{"formula": "Ir₅Ag₂", "sg": "I4/mmm", "xc": "PBEsol", "bulk modulus [GPa]": 259}
{"formula": "Sc3Ru4Zn", "sg": "R-3m", "xc": "HLE17", "calculated band gap [eV]": 0.00}
{"formula": "MnFe4Pt3", "sg": "Pm", "xc": "rMS-RPBEl", "remark": "doubtful: it includes the strain energy of another functional's geometry", "formation energy [eV/atom]": -0.19}
{"formula": "Zr4Pd5In", "sg": "P4/mmm", "case": "-1% uniaxial strain along [110]", "xc": "PBEsol", "density of states within about 0.2 eV of the Fermi level [states/eV per atom]": 0.984, "energy relative to the unstrained cell [meV/atom]": 0.274, "uniaxial stress, positive in tension [GPa]": -0.117}
{"formula": "In₂Ca₆O", "sg": "Fm3̄m", "case": "(110) in-plane biaxial strain of -1%", "xc": "r2SCAN", "density [g/cm³]": 3.318, "mean distance to the nearest neighbour [Å]": 2.642, "shortest distance from Ca to its first shell of neighbours [Å]": 2.394, "longest distance from Ca to its first shell of neighbours [Å]": 2.405, "strain normal to the (110) plane [%]": 0.616}
{"formula": "β-cristobalite SiO₂", "sg": "I4̄2d", "case": "(100) in-plane biaxial strain of -1.2%", "xc": "PBEsol", "energy relative to the unstrained cell [meV/atom]": 1.589, "mean in-plane stress, positive in tension [GPa]": -1.142}
{"formula": "RhCa₂", "sg": "Pnma", "xc": "PET-OMat-S (machine-learned potential)", "shear modulus (Hill average) [GPa]": 16.97, "Young's modulus (Hill average) [GPa]": 44.83, "energy relative to the Fm-3m structure [meV/atom]": -72.70, "Poisson's ratio (Hill average)": 0.321, "longitudinal speed of sound in a polycrystal [km/s]": 4.029, "transverse speed of sound in a polycrystal [km/s]": 2.070}
{"formula": "Ni₃SrO₄", "sg": "P4/mmm", "xc": "MACE-MPA-0 (machine-learned potential)", "remark": "without LO-TO splitting", "highest zone-center phonon [cm-1]": 412}
{"formula": "CdPb₃SeTe₃", "sg": "Cm", "case": "(001) in-plane biaxial strain of +1%", "xc": "PBEsol", "electron effective mass [m_e]": 0.16}
{"formula": "Ga₂Rh₄CrMg", "sg": "P4/mmm", "xc": "HSE06", "magnetic moment [μB/atom]": 0.00}
{"formula": "C2H2Cl4", "sg": "P21/c", "xc": "SevenNet-l3i5+D3(BJ) (machine-learned potential)", "remark": "without LO-TO splitting", "highest zone-center phonon [cm-1]": 3125}
{"formula": "Ir₃Ta₄", "sg": "P6/mmm", "xc": "PBEsol", "volume [Å³/atom]": 16.2}
{"formula": "L12 AgCu₃", "sg": "Pm3̄m", "xc": "PET-OMat-S (machine-learned potential)", "formation energy [eV/atom]": 0.08}
{"formula": "Au3Ni4In2", "sg": "C2/m", "xc": "SevenNet-l3i5 (machine-learned potential)", "volume [Å³/atom]": 15.4}
{"formula": "WSe₂", "sg": "P6̄m2", "case": "(0001) in-plane biaxial strain of -3%", "xc": "HSE06+D3", "volume [Å³/atom]": 19.8, "expt.": "unstrained WSe2 (P63/mmc): volume = 20.15 Å³/atom (diffraction)"}
{"formula": "Lu3IrCo2", "sg": "P-3m1", "xc": "SevenNet-0 (machine-learned potential)", "remark": "without LO-TO splitting", "highest zone-center phonon [cm-1]": 145}